crystal, space group, system, theory, remark, formation enthalpy [eV], experiment
MoSSe, P3m1, "neutral S-site vacancy (site 4 of 4), 36-atom simulation cell, with respect to the elemental phases", PBE+D3(BJ), -, 3.42, -
stannite Cu2ZnGeS4, I-42m, "neutral Zn vacancy, 32-atom cell, from the pure elements", BLYP+D3(BJ), doubtful: it includes the strain energy of another functional's geometry, 2.02, -
In2AlAs3, I-4m2, "neutral Al on the In site, 30-atom simulation cell, with respect to the elemental phases", GGA-PBE, -, -0.46, -
YAP (YAlO3), -, "neutral Al-site vacancy, 40-atom simulation cell, with respect to the elemental phases", GGA-PBE, -, 11.75, -
face-centered cubic Pd, -, "neutral vacancy, 27-atom simulation cell, with respect to the elemental phases", r²SCAN, -, 1.29, Pd (Fm-3m): vacancy formation energy = 1.85 eV (by positron annihilation)
Sc2GaAlO6, Cm, "neutral H in an interstitial position, 30-atom simulation cell, with respect to the elemental phases", LDA, doubtful: it includes the strain energy of another functional's geometry, 0.97, -
Ge3N4, I-43d, "neutral N-site vacancy, in the nitrogen-rich limit, using a cell of 28 atoms", MACE-MPA-0+D3(BJ) (machine-learned potential), -, 1.95, -
Si2CO6, C2, "neutral H in an interstitial position, 36-atom simulation cell, with respect to the elemental phases", LDA, -, 2.08, -
LaYO3, P1, "neutral O-site vacancy (site 1 of 9), 30-atom simulation cell, with respect to the elemental phases", GGA-PBEsol, doubtful: it includes the strain energy of another functional's geometry, 6.41, -
GeSi11, P3m1, "neutral Si on the Ge site, in the silicon-rich limit, using a cell of 48 atoms", GGA-PBEsol, doubtful, 0.22, -
Nb2WCN2, Amm2, "neutral Nb vacancy (next to 2 C and 4 N), 30-atom cell, from the pure elements", GGA-PBEsol, -, 4.30, -
GaAl2PAs2, Pm, "neutral native P interstitial, 24-atom simulation cell, with respect to the elemental phases", r2SCAN+D3(BJ), doubtful: it includes the strain energy of another functional's geometry, 3.19, -
MgZnO2, R-3m, "neutral Zn-site vacancy, 32-atom simulation cell, with respect to the elemental phases", vdW-DF-C09, doubtful: it includes the strain energy of another functional's geometry, 5.61, -
AgAlSb4O12, P2/m, "neutral Sb-site vacancy (site 1 of 2), 36-atom simulation cell, with respect to the elemental phases", PET-MAD-S 1.6 (machine-learned potential), -, 9.11, -
A-type Y2O3, -, "neutral native Y interstitial, in the yttrium-rich limit, using a cell of 30 atoms", GGA-PBEsol, -, 5.40, -
NiFe, R-3m, "neutral Fe-site vacancy, in the iron-rich limit, using a cell of 32 atoms", GGA-PBEsol, -, 1.95, -
layered hexagonal AlN, P63/mmc, "neutral N interstitial, 48-atom cell, Al-rich", PBE+rVV10L, doubtful: it includes the strain energy of another functional's geometry, 7.34, -
Ca4In4SbAs3, R3m, "neutral Sb-on-Ca antisite (site 1 of 2), 24-atom cell, from the pure elements", GGA-PBE, doubtful: it includes the strain energy of another functional's geometry, 2.48, -
WMoSSe3, P3m1, "neutral Se vacancy (site 1 of 3), 24-atom cell, from the pure elements", PET-OMat-S+D3(BJ) (machine-learned potential), -, 3.15, -
TaMoS4, P-6m2, "neutral Ta-site vacancy, 24-atom simulation cell, with respect to the elemental phases", PET-OMat-S (machine-learned potential), doubtful: it includes the strain energy of another functional's geometry, 5.54, -
GeSi7, Amm2, "neutral native Si interstitial, in the silicon-rich limit, using a cell of 32 atoms", GGA-PBE, doubtful, 3.55, -
K2TaNbO6, Fm-3m, "neutral native O interstitial, 30-atom simulation cell, with respect to the elemental phases", MACE-MPA-0 (machine-learned potential), -, 3.85, -
sillimanite (Al2SiO5), -, "neutral Si on the Al site (6-fold site), 32-atom simulation cell, with respect to the elemental phases", LAK, doubtful: it includes the strain energy of another functional's geometry, 6.22, -
L10 NiPt, P4/mmm, "neutral Ni vacancy, 32-atom cell, Pt-rich", PET-OMat-S (machine-learned potential), -, 0.91, -